We ran DFT (r2SCAN) on B19 IrMo (#51) and found that its cell volume per atom is 14.7 A^3/atom. Measurements on IrMo (Pmma) find a volume of 14.64 Å³/atom (diffraction). We ran r2SCAN+D3(BJ) on CuRuTa2 (#99) and found that its cell volume per atom is 15.1 A^3/atom. We ran r2SCAN+rVV10 on diamond cubic Si (#227) (at 6 GPa) and found that its cell volume per atom is 19.0 A^3/atom. Experiment gives Si (Fd-3m) at ambient pressure a volume of 20.02 Å³/atom (298 K, diffraction). When SnPb2Se2Te (#139) is calculated with DFT (LDA), the cell volume per atom is 28.2 A^3/atom. We ran PET-OMAD-S (machine-learned potential) on hcp Mg (#194) and found that its cell volume per atom is 22.4 A^3/atom. In the lab, it shows a volume of 23.79 Å³/atom (diffraction). When MoTi (#221) is calculated with DFT-PBE, the cell volume per atom is 16.0 A^3/atom. When NbTiC2 (#129) ((2,2) superlattice) is calculated with DFT-PBE, the cell volume per atom is 10.8 A^3/atom. When AlB2N2P (I-4m2) (-3.6% uniaxial strain along [100]) is calculated with DFT-PBEsol, the cell volume per atom is 9.1 A^3/atom. When HgMgS2 (#115) (uniaxial [001] strain of -2%) is calculated with PET-MAD-S 1.6+D3(BJ) (machine-learned potential), the cell volume per atom is 23.9 A^3/atom. We ran Stillinger-Weber (force field) on Zn2SSe (#156) and found that its cell volume per atom is 21.4 A^3/atom. When Li3Sb (Fm-3m) is calculated with PET-OMat-S+D3(BJ) (machine-learned potential), the cell volume per atom is 16.0 A^3/atom. Experimentally, it has a volume of 17.64 Å³/atom (diffraction). When fluorite-type ScH2 is calculated with DFT (r2SCAN), the cell volume per atom is 9.0 A^3/atom. Experiment gives it a volume of 9.12 Å³/atom (diffraction). When halite (NaCl) (at 8 GPa) is calculated with DFT-PBEsol, the cell volume per atom is 18.1 A^3/atom. Experiment gives NaCl (Fm-3m) at ambient pressure a volume of 22.19 Å³/atom (diffraction). We ran DFT-PBE on wurtzite InN (P63mc) (-1.5% biaxial strain in the (0001) plane) and found that its cell volume per atom is 15.7 A^3/atom. Experimentally, unstrained InN (P63mc) has a volume of 15.39 Å³/atom (diffraction). When Al3InP4 (#115) is calculated with GFN1-xTB (tight binding), the cell volume per atom is 22.7 A^3/atom. When InPtLi2 (#216) is calculated with DFT (r2SCAN), the cell volume per atom is 15.9 A^3/atom.